A15 V3Pt (Pm-3n, No. 223) by phonons alone in PBEsol, at 300 K → mean free path of electrons at 300 K 1.0 nm
Nb6GaPb (Pm-3, No. 200) by DFT (r2SCAN) (remark: the magnetic order is undecided) → largest atomic moment 0.14 μB, magnetisation 0.13 T, size of the spin polarisation at Fermi level 4 %, lead of parallel spins over the best other order 4 meV per magnetic atom
Sc6N2H7 (P-31m, No. 162) by DFT (r2SCAN) → net magnetic moment 0.00 μB per atom
Ba2HfSnO6 (Fm-3m, No. 225) by r2SCAN, averaged at 300 K → mean hole mass 2.02 mₑ
Y2AsTe (P63/mmc) by DFT (r2SCAN) → width of the hyperbolic range of photon energy 0.60 eV, chroma C* 4, lightness L* 63, redness a* 1, yellowness b* 4, least plasma energy over polarisations 1.30 eV
CuSeS (P2_13, No. 198) by DFT (PBEsol) → net magnetic moment 0.00 μB per atom
BaRu2Ge2 (Fddd, No. 70) by DFT (r2SCAN) → mean absorption of a small sphere in water from 700 to 1350 nm 6.4 μm² per μm³, mean absorption of a small sphere in water from 400 to 700 nm 17.5 μm² per μm³
Sr3HfP3H (Pm-3m), temperature: 300 by PET-OMat, anharmonic (SCPH), on a structure that the potential relaxed and DFT didn't → lowest static frequency in the superlattice at 300 K by SCPH in a learned potential -63 cm⁻¹, static frequency of the softest mode that doubles the cell at 300 K by SCPH in a learned potential -48 cm⁻¹, static frequency of the lowest optical mode at Γ, if it's polar, at 300 K by SCPH in a learned potential -63 cm⁻¹, anharmonicity σ at 300 K by SCPH in a learned potential 0.83
Zr2Fe3Ni (R-3m, No. 166) by DFT (r2SCAN) → net magnetic moment 0.00 μB per atom
RaSn2P2 (Pnma, No. 62) by DFT (r2SCAN) → net magnetic moment 0.00 μB per atom
SrMg2N2 (P6_3/mmc, No. 194) by DD-r2SCANH with spin-orbit coupling → calculated band gap 3.36 eV
Ba2CaTi3O9 (Amm2) by DFT (r2SCAN) → volume 12.5 Å³ per atom
NaAsS2 (P2_1/c, No. 14) by hybrid DFT (HSE06) → calculated least direct gap 2.22 eV [observed: band gap 2.23 eV]
Nb9O21(PO4) (C2, No. 5) by DFT (r2SCAN) → static dielectric constant 39.5
Li2Cd2In (R-3m) by DFT (r2SCAN) → share of sunlight that a flat surface absorbs 32 %, plasmonic quality −ε1/ε2 at 250 nm 2.33, reflectance at 250 nm 75 %, transmittance of daylight through a film 10 nm thick 18 %
TcIr2 (Cmcm, No. 63) by DFT (r2SCAN) → energy above competing phases 9 meV/atom, cohesive energy 7.08 eV/atom, states at Fermi level 0.58 per eV per atom